Simulation summary

compound  symmetry  measured  theory  calculated band gap [eV]
MgHN  Ama2  -  LAK  3.5
Cs2ZrCl6  Fm-3m  Cs2ZrCl6 (Fm-3m): optical gap = 4.77 eV (nanostructure, UV-visible absorption onset)  TPSS  3.9